Computed values

formula, space group, system, method, atomic volume [A^3/atom], lab value
AgAlS2, "P3m1, no. 156", ε_biax = +1% in the (10-10) plane, PET-OMAD-S (machine-learned potential), 18, unstrained AgAlS2 (P3m1): volume = 18.14 Å³/atom (diffraction)